orthorhombic DyPtGa (space group Pnma) | a learned potential, Reuss's bound at 300 K, on a structure that the potential relaxed and DFT didn't | MLFF Reuss bound on the bulk modulus at T = 300 K 119.7 GPa
orthorhombic ZrSnO4 (space group Pca2_1) | r2SCAN | bulk elastic modulus 179 GPa
orthorhombic CaY2Te3 (space group Immm) | r2SCAN+rVV10 | net transport spin polarization along the majority-spin direction 0.0 %
orthorhombic Cs3PO2S2 (space group Pnma) | r2SCAN | volume per atom 29.4 Å^3/atom
rhombohedral RaPoO3 (space group R3c) | r2SCAN+rVV10 | magnetic moment per atom 0.00 μ_B/atom
tetragonal indium antimonate (space group I4_1md) | HSE06 | calculated VBM–CBM gap 2.27 eV
orthorhombic DyPdSn (space group Pnma) | r2SCAN | volume per atom 21.9 Å^3/atom [observed: volume = 21.63 Å³/atom (diffraction)]
Zr4IrCu (space group I422) | r2SCAN | calculated density 8.83 g/cc | energy relative to the most stable decomposition products 20 meV per atom | cohesive energy 6.06 eV/atom | DOS at the Fermi level 1.05 per eV per atom